First-principles data

TiNiCuAl in P4mm, no. 99, +2.4% biaxial strain parallel to (001), zero out-of-plane strain by MACE-MPA-0 (machine-learned potential) → strain energy per atom 12.64 meV per atom, avg. in-plane stress (+ = tension) 5.994 GPa
BaAg2S2 in P-3m1, +3% biaxial strain in the (10-10) plane by HSE06@PBE → theoretical band gap 1.8 eV
FeRuP in Amm2, no. 38 by MACE-MPA-0 (machine-learned potential) → B0 223 GPa
cubic perovskite KNiF₃ by LDA+U (remark: not the ground state) → largest on-site spin moment 1.872 Bohr magnetons [expt.: ordered moment 2.2 μB (perovskite, for Ni)]
Se in Pmma, no. 51 by GGA-PBE → mean atomic volume 25 Å³ per atom [expt.: Se (P21/c): volume 29.81 Å³/atom (299 K, diffraction)]
AuGaS₂ in P-6m2, no. 187 by DFT-LDA → theoretical band gap 0.0 eV
antifluorite Rb₂Se in Fm-3m, no. 225, +2.4% biaxial strain parallel to (110) by GW (G₀W₀@PBE) → theoretical band gap 3.1 eV
wurtzite ZnS in P63mc, -1.6% biaxial strain in the (0001) plane by WC → mean atomic volume 19 Å³ per atom [expt.: unstrained ZnS (P63mc): volume 19.81 Å³/atom (diffraction)]